First-principles data

kyanite (Al₂SiO₅), +1% biaxial strain in the (001) plane by DFT (PBEsol) → volume 9.4 Å³/atom [experiment: unstrained Al2SiO5 (P-1): volume = 9.19 Å³/atom (diffraction)]
Cu2GaAsSe4 in I-4 by PBEsol+D3 → volume 22.9 Å³/atom
vacancy-ordered double perovskite Cs₂TeBr₆ in Fm3̄m, No. 225 by DFT (PBEsol) → volume 35.7 Å³/atom [experiment: volume = 35.85 Å³/atom (diffraction)]
Hf₃Zr₃NiSb₂ in P6̄2m, No. 189 by r2SCAN+rVV10 → volume 20.7 Å³/atom
Ca2Cu in Pnma by PET-OMat-S (machine-learned potential) → volume 28.8 Å³/atom
Sr₂TeSeV₄O₁₆ in C2/m, No. 12, at 1.5 GPa by SevenNet-0 (machine-learned potential) → volume 15.3 Å³/atom
LiGaS2 in Fdd2 by r2SCAN meta-GGA → volume 19.9 Å³/atom [experiment: LiGaS2 (Pna21): volume = 20.01 Å³/atom (diffraction)]
AgInSn in F4̄3m, No. 216 by DFT-LDA → volume 24.4 Å³/atom